Simulation summary

BaSnS₂ (P2₁/c, monoclinic), biaxial ε∥ = +1%, (010) plane
functional: DFT-LDA
a-axis length: 6.054 Å
lattice constant b: 11.80 Å
lattice parameter c: 6.206 Å
mass density: 4.838 g/cm3
average nearest-neighbour interatomic distance: 2.666 Å
minimum distance from S to its nearest neighbors: 2.513 Å
measured: BaSnS2 (monoclinic, P21/c): a = 6.092, b = 12.162, c = 6.246 Å (P21/c setting, powder XRD, on the paper's own axes); unstrained BaSnS2 (monoclinic, P21/c): density 4.6298 g/cm³ (from X-ray cell)

RbNi₄In₂ (I4/mcm, tetragonal)
functional: DFT (PBE)
a-axis length: 8.240 Å
lattice parameter c: 7.715 Å

ordered TiS₀.₅Se₁.₅, sheet, in-plane uniaxial ε = -0.75%, ⊥ shortest lattice translation
functional: DFT-LDA
a-axis length: 3.397 Å
lattice constant b: 5.856 Å
average nearest-neighbour interatomic distance: 2.438 Å
thickness t measured between outermost atomic centres: 3.142 Å
minimum distance from Se to its nearest neighbors: 2.500 Å
longest Se–X distance (X = first-shell neighbor): 2.534 Å

ordered In₀.₂₅Ga₀.₇₅Te₀.₅Se₀.₅ (P3m1, trigonal), biaxial ε∥ = +2%, (0001) plane
functional: PBE+D3(BJ)
a-axis length: 4.077 Å
lattice parameter c: 16.12 Å
mass density: 5.274 g/cm3
average nearest-neighbour interatomic distance: 2.593 Å
minimum distance from Ga to its nearest neighbors: 2.453 Å
longest Ga–X distance (X = first-shell neighbor): 2.682 Å